Calculated properties

At the HSE06 level, a neutral vacant Ni site (Va_Ni) in NiRh4 (I4/mmm, no. 139) (supercell size: 25 atoms, chemical potential limit: Rh-rich) (remark: doubtful: it includes the strain energy of another functional's geometry) shows a ΔE_f of 1.85 eV.

According to PBEsol, Ca4PBr5 (010) (C2/m, no. 12) (8.3 Å thick film) has an E_vac − E_CBM of 2.45 eV.

At the HSE06 level, Ru on the Ir site (Ru_Ir) (4-fold site) in Ir5MnMg2B2 (P4/mbm, no. 127) (1 out of 20) (remark: not the ground state) shows a DOS within ~0.4 eV of E_F of 0.252 states/eV per atom, a spin polarization near the Fermi level of 5.74 %, a total magnetic moment per cell of 16.07 Bohr magnetons and a largest atomic spin magnetic moment of 4.036 Bohr magnetons.

According to r²SCAN+rVV10, NiMgSi (010) (Pnma, no. 62) (7.9 Å thick film) has a DOS within ~0.2 eV of E_F of 0.416 states/eV per atom.

At the HSE06 level, Cu4Al4S4Te3Se (Pm) shows a theoretical E_g of 1.09 eV.

According to v2-sregTM, PdTiGe (10-10) (P6_3mc, no. 186) (10.9 Å thick film) has a DOS within ~0.2 eV of E_F of 0.760 states/eV per atom.

At the PBEsol level, MoNb2 (I4/mmm, no. 139) shows an incompressibility of 213 GPa.

According to HSE06, Ag on the Mg site (Ag_Mg) in Ti3MgC (Pm-3m, no. 221) (1 out of 7) has an energy of substitution of -0.24 eV.

According to HSE06, CoAgCs2I4Cl2 (C2/m, no. 12) has a m_h* (harmonic average over directions) of 1.459 m_0 and an enthalpy of mixing ΔH_mix from the P-3m1 end members Cs2AgCoCl6 and Cs2AgCoI6 of 2.945 meV/atom.

At the MS2 level, Mo5CrTa4C4N6 (P3m1, no. 156) (long dopant–dopant distance) shows a DOS within ~0.4 eV of E_F of 0.263 states/eV per atom.

At the PBEsol level, As on the Sb site (As_Sb) in CuAgSb (P4/nmm, no. 129) (1 out of 8) shows a DOS within ~0.4 eV of E_F of 0.306 states/eV per atom.

According to r2SCAN, lithium peroxide (11-20) (P-6m2, no. 187) (4.7 Å thick film) has a theoretical smallest valence-to-conduction band gap at the same k-point of 2.420 eV. Experimentally, bulk LiO (P63/mmc) has an optical gap of 3.0 eV (powder, 295 K, UV/Vis diffuse reflectance).

At the MACE-MPA-0+D3(BJ) (machine-learned potential) level, Sr on the Sc site (Sr_Sc) (site 1 of 3) in Al4GaSc3N8 (Cm, no. 8) (1 out of 6) shows an energy of substitution of 4.10 eV.

According to PBEsol, MoHfN2 (Pnma, no. 62) has an incompressibility of 313 GPa.

According to HISS, ordered In0.5Al0.5Se (110) (P-1, no. 2) (14.1 Å thick film) has a theoretical smallest valence-to-conduction band gap at the same k-point of 1.828 eV.

According to r2SCAN, In on the Sn site (In_Sn) in SnRh6Sb (Fm-3m, no. 225) (1 out of 4) has a DOS within ~0.4 eV of E_F of 0.917 states/eV per atom.

According to r²SCAN+rVV10+SOC, Te on the As site (Te_As) (site 1 of 3) in Ga4In2As5Sb (C2, no. 5) (1 out of 10) (remark: doubtful: it includes the strain energy of another functional's geometry) has an energy of substitution of 0.76 eV.

At the r2SCAN level, a neutral vacant Fe site (Va_Fe) (next to 8 Fe) in GaFe5Ge2 (I4/mmm, no. 139) (32-atom simulation cell, with respect to the elemental phases) (remark: doubtful: it includes the strain energy of another functional's geometry) shows a ΔE_f of 1.53 eV.

According to PBEsol, AlCu2Ta (P4mm, no. 99) has a heat of formation of -0.13 eV per atom.

At the HSE06+D3 level, RhClI2 (C2/m, no. 12) shows a theoretical smallest valence-to-conduction band gap at the same k-point of 2.223 eV and a m_h* (harmonic average over directions) of 1.184 m_0.

According to HSE06, the (110) surface of Sr4ZnIn3 (P4/mmm) (5.6 Å film) has a WF of 2.75 eV.

According to r²SCAN+D3(BJ), a neutral Ag vacancy in Nb4AgSnC2 (P-6m2) (32-atom cell, from the pure elements) has a ΔE_f of 1.89 eV.

At the r2SCAN level, Cd on the Nb site (Cd_Nb) in A15 niobium-germanium (1 out of 24) shows a DOS within ~0.4 eV of E_F of 0.824 states/eV per atom.

According to HSE06, Co3Fe2Ni2 (Cm, no. 8) has a net spin moment of 1.88 μB/atom.